Task: estimate the Boltzmann equation in r2SCAN+rVV10 result for ZrTeSe2 (P2_1/m) (temperature: 300) (remark: without scattering by electrons).
Answer: average lattice thermal conductivity at 300 K from the Boltzmann transport equation with r2SCAN 4.30 W m-1 K-1, smallest eigenvalue of the κL tensor at 300 K (r2SCAN-BTE) 1.07 W m-1 K-1 and ratio of κL in the most conductive direction to that in the least conductive at 300 K (Boltzmann transport, r²SCAN) 6.82

Q: What does Boltzmann equation in r2SCAN give for TcAlSi (P4/nmm) (temperature: 300, grain: 20)?
A: The average lattice thermal conductivity at 300 K from the Boltzmann transport equation with r2SCAN is 27.43 W m-1 K-1, the smallest eigenvalue of the κL tensor at 300 K (r2SCAN-BTE) is 20.84 W m-1 K-1, the ratio of κL in the most conductive direction to that in the least conductive at 300 K (Boltzmann transport, r²SCAN) is 1.47, the r2SCAN Boltzmann-equation mean phonon linewidth relative to frequency at 300 K is 0.50 %, the fraction of the phonon thermal conductivity carried by interband tunneling at 300 K (r2SCAN BTE) is 1.00 % and the direction-averaged κL (r2SCAN, 300 K, 20 nm grains) is 10.0 W m-1 K-1.

Q: What does Boltzmann equation in r2SCAN+rVV10 give for Al2CdTe4 (Pmm2) (temperature: 300)?
A: The average lattice thermal conductivity at 300 K from the Boltzmann transport equation with r2SCAN is 3.81 W m-1 K-1, the lowest directional κL at 300 K (r2SCAN+vdW) is 1.79 W m-1 K-1, the maximum-to-minimum directional phonon thermal conductivity ratio at 300 K from vdW-corrected r²SCAN is 3.3, the mean phonon Γ/ω (r2SCAN+vdW, 300 K) is 1.2 % and the fraction of the phonon thermal conductivity carried by interband tunneling at 300 K (r2SCAN BTE) is 1.00 %.

Q: What does Boltzmann equation in r2SCAN give for VPtB5P6O26 (P2) (temperature: 300)?
A: The average lattice thermal conductivity at 300 K from the Boltzmann transport equation with r2SCAN is 12.99 W m-1 K-1, the lowest directional κL at 300 K (r2SCAN) is 4.16 W m-1 K-1, the κL,max/κL,min (r2SCAN, 300 K) is 4.3, the mean relative phonon linewidth at 300 K (r2SCAN) is 0.8 % and the fraction of the phonon thermal conductivity carried by interband tunneling at 300 K (r2SCAN BTE) is 4.58 %.

Task: estimate the Boltzmann equation in r2SCAN result for GaLaTeO6 (P312) (temperature: 300).
Answer: average lattice thermal conductivity at 300 K from the Boltzmann transport equation with r2SCAN 7.19 W m-1 K-1, lowest directional κL at 300 K (r2SCAN) 6.50 W m-1 K-1, ratio of κL in the most conductive direction to that in the least conductive at 300 K (Boltzmann transport, r²SCAN) 1.16, r2SCAN Boltzmann-equation mean phonon linewidth relative to frequency at 300 K 1.49 % and fraction of the phonon thermal conductivity carried by interband tunneling at 300 K (r2SCAN BTE) 3.11 %

Task: estimate the Boltzmann equation in r2SCAN+rVV10 result for pyrite-type CdS2 (Pa-3) (temperature: 300).
Answer: average lattice thermal conductivity at 300 K from the Boltzmann transport equation with r2SCAN 3.07 W m-1 K-1, smallest eigenvalue of the κL tensor at 300 K (r2SCAN-BTE) 3.07 W m-1 K-1, ratio of κL in the most conductive direction to that in the least conductive at 300 K (Boltzmann transport, r²SCAN) 1.00, r2SCAN Boltzmann-equation mean phonon linewidth relative to frequency at 300 K 3.92 % and fraction of the phonon thermal conductivity carried by interband tunneling at 300 K (r2SCAN BTE) 5.97 %

Q: What does Boltzmann equation in r2SCAN+rVV10 give for Bi2InNi3Zr2Y (Imm2) (temperature: 300)?
A: The average lattice thermal conductivity at 300 K from the Boltzmann transport equation with r2SCAN is 6.85 W m-1 K-1, the smallest eigenvalue of the κL tensor at 300 K (r2SCAN-BTE) is 6.01 W m-1 K-1, the ratio of κL in the most conductive direction to that in the least conductive at 300 K (Boltzmann transport, r²SCAN) is 1.26, the r2SCAN Boltzmann-equation mean phonon linewidth relative to frequency at 300 K is 0.67 % and the fraction of the phonon thermal conductivity carried by interband tunneling at 300 K (r2SCAN BTE) is 1.88 %.

Experiment gives TaAlO4 (C2/m) a thermal conductivity of 3.9 W/(m K) (polycrystal, 94.5% dense, 298 K, laser flash with DSC heat capacity).
Q: What does Boltzmann equation in r2SCAN give for TaAlO4 (I4_1md) (temperature: 300)?
A: The average lattice thermal conductivity at 300 K from the Boltzmann transport equation with r2SCAN is 10.90 W m-1 K-1, the smallest eigenvalue of the κL tensor at 300 K (r2SCAN-BTE) is 10.60 W m-1 K-1, the ratio of κL in the most conductive direction to that in the least conductive at 300 K (Boltzmann transport, r²SCAN) is 1.04, the r2SCAN Boltzmann-equation mean phonon linewidth relative to frequency at 300 K is 1.90 % and the fraction of the phonon thermal conductivity carried by interband tunneling at 300 K (r2SCAN BTE) is 4.42 %.